Computed values

Compound	Symmetry	System	observed	Theory	Calculated direct band gap [eV]
Sr2ZnSn2OS6	P-421m	-	band gap = 3.52 eV	PBE0	3.91
AgPd(IO3)3	P-1, triclinic	based on the r2SCAN crystal structure	-	PBE0	4.14
alpha-CuN3	-	-	band gap = 4.17 eV	SCAN	1.29
half-Heusler YNiSb	-	-	-	B3LYP	1.81
LiCu3TiS4	P-43m	-	-	r²SCANh	2.84
defect chalcopyrite CdIn2Te4	I-4, tetragonal	after r2SCAN+rVV10 structural relaxation	smallest direct gap = 1.25 eV (293 K, unpolarized, optical absorption)	G0W0 from HSE06	1.99
KIn(TeO3)2	Pnma, orthorhombic	based on the r2SCAN crystal structure	-	DD-r²SCANH with spin-orbit coupling	5.24
c-BP	-	based on the r2SCAN crystal structure	BP (F-43m): smallest direct gap = 4.25 eV (film, photo- and electroreflectance)	an optimally tuned hybrid	4.40
MnAl2O4 spinel	Fd-3m, cubic	-	-	PBE+U	3.28
calcium aluminum niobium oxide Ca2AlNbO6	P21/c, monoclinic	-	-	HSEsol	5.29
gurimite (Ba3V2O8)	-	-	optical gap = 4.0 eV (rhombohedral, fundamental absorption boundary, optical absorption)	PBE0	6.43
K2Zn(CN)4	Fd-3m, cubic	-	-	BEEF-vdW	6.19
P-phase NaNbO3	-	based on the r2SCAN crystal structure	smallest direct gap = 4.45 eV (295 K, spectroscopic ellipsometry)	r²SCANh	3.70
kyawthuite (BiSbO4)	-	-	-	rev-vdW-DF2	2.68
Cd4As2I3	Pa-3, cubic	-	-	PBE0	2.71
orthorhombic CaZrO3	Pnma	-	-	HSE06+D3	5.74
Li2In2SiS6	Cc, monoclinic	-	band gap = 3.61 eV	SCAN	2.61
Si-wadeite (K2Si4O9)	-	-	-	DFT-r2SCAN	5.89
thallium lead telluride Tl4PbTe3	I4/mcm, tetragonal	after r2SCAN+rVV10 structural relaxation	band gap = 0.19 eV (tetragonal, single crystal, ellipsometry / UV-vis diffuse reflectance)	B3LYP	0.91
Ce3Ga3Ge2O10S3	P-62c, hexagonal	based on the r2SCAN crystal structure	-	PBE0	3.92
hexagonal La2O3	P-3m1	-	La2O3 (C-form, Ia-3): optical gap = 5.6 eV (film, onset of strong absorption, UV absorption edge)	DFT-HSE06	5.40
tin tantalum oxide Sn2Ta2O7	Fd-3m, cubic	based on the r2SCAN crystal structure	-	G0W0 from PBE	2.65
monoclinic NiWO4	-	r2SCAN+U relaxed structure	NiWO4 (P2/c): smallest direct gap = 3.0 eV (nanostructure, UV-Vis-NIR absorbance)	HISS	4.99
InSb2S4Cl	C2/m, monoclinic	after r2SCAN+rVV10 structural relaxation	band gap = 1.8 eV (UV-vis diffuse reflectance)	G0W0 from r²SCAN	2.41
Y2C electride	-	-	-	r²SCAN0	0.84
wolframite-type MgWO4	P2/c	on the r2SCAN structure	band gap = 4.06 eV (wolframite, direct, optical absorption)	mTASK	4.52
thio-LISICON Li4GeS4	-	-	band gap = 4.13 eV (orthorhombic)	DFT-PBE	2.58
gamma-CuBr	F-43m, cubic	based on the r2SCAN crystal structure	band gap = 3.08 eV (γ, cubic, direct, at low temperature)	HSE06 with spin-orbit coupling	2.14
scheelite SrWO4	I41/a	on the r2SCAN structure	-	G0W0 from HSE06	7.40
Cd4As2Br3	Pa-3	-	-	rev-vdW-DF2	0.93
cesium copper chloride Cs2CuCl4	Pnma, orthorhombic	-	-	PBE0	3.47
Ag2MoI4O14	C2/c, monoclinic	-	-	vdW-DF3-opt2	1.75